Computed values

Within PBEsol, ZrTa$_{7}$Si$_{8}$ (Pmmm) is found to have a mean atomic volume of 15.7 Å³ per atom.
WSeTe (P63mc) was studied in LDA, where its mean atomic volume equals 21.7 Å³ per atom.
Within GFN1-xTB (tight binding), ordered AgCl$_{0.8}$Br$_{0.2}$ (I4/mmm) is found to have a mean atomic volume of 22.5 Å³ per atom.
Sr$_{2}$InTaO$_{6}$ (P4/mmm) was studied in LDA, where its mean atomic volume equals 13.3 Å³ per atom. In the lab, Sr2InTaO6 (C2/m) shows a volume of 13.61 Å³/atom (diffraction).
VMoN$_{2}$ (P4/mmm) (at 6 GPa) was studied in PET-OMat-S (machine-learned potential), where its mean atomic volume equals 9.3 Å³ per atom.
altaite (lead telluride) (-1% uniaxial strain along [001]) was studied in revPBE, where its mean atomic volume equals 35.9 Å³ per atom. Experiment gives unstrained PbTe (Fm-3m) a volume of 33.61 Å³/atom (298 K, diffraction).
Within PBEsol, NbWTi2O8 (P2/m, No. 10) (-1% biaxial strain parallel to (010)) is found to have a mean atomic volume of 10.8 Å³ per atom.
Within PBE, HfCoSi$_{4}$ (Amm2) (at 4 GPa) is found to have a mean atomic volume of 13.8 Å³ per atom.
Within RPBE, CdZnS2 (P-4m2) (-0.5% biaxial strain in the (110) plane) is found to have a mean atomic volume of 24.1 Å³ per atom.
Within PBE, Cu$_{3}$Co$_{5}$ (Pmm2) is found to have a mean atomic volume of 11.3 Å³ per atom.
Within SevenNet-0 (machine-learned potential), Sc2LuAlO6 (P-6m2) is found to have a mean atomic volume of 12.1 Å³ per atom.
ordered Ge$_{0.125}$Si$_{0.875}$ (R3) was studied in MACE-MPA-0 (machine-learned potential), where its mean atomic volume equals 18.7 Å³ per atom.